Computed values

formula & symmetry & system & functional & remark & largest spin moment on one atom [μB] & experimental value \\
\hline
strontium calcium iron oxide Sr$_{2}$Ca$_{2}$Fe$_{9}$O$_{17}$ & C2, #5 & - & DFT (r2SCAN) & - & 4.090 & - \\
strontium yttrium nickel oxide Sr$_{2}$Y$_{2}$Ni$_{4}$O$_{11}$ & Cmmm, #65 & - & DFT (r2SCAN) & - & 1.020 & - \\
La3FeAl2O9 & P4/mmm & - & DFT (r2SCAN) & doubtful & 2.184 & - \\
CrVO4-type PVO4 & Cmcm & -3.6% uniaxial strain along [100], other dimensions held & PBEsol0 & not the ground state & 1.528 & unstrained PVO4 (Cmcm): ordered moment = 0.8 μB (for V, 2 K, neutron powder diffraction) \\
potassium barium iron oxide KBa$_{2}$Fe$_{3}$O$_{6}$ & Fmmm, #69 & - & DFT (r2SCAN) & - & 3.520 & - \\
Fe-Pd compound Fe$_{7}$Pd & Im$\bar{3}$m, #229 & - & DFT (LDA) & - & 2.305 & - \\
Fe-Co-Pd compound Fe$_{2}$Co$_{2}$Pd & I4mm, #107 & - & DFT (LDA) & - & 2.622 & - \\
chromium manganese silicide Cr$_{3}$MnSi$_{4}$ & R3, #146 & biaxial ε$_{∥}$ = +0.8%, (0001) plane & DFT (PBE) & doubtful & 1.102 & - \\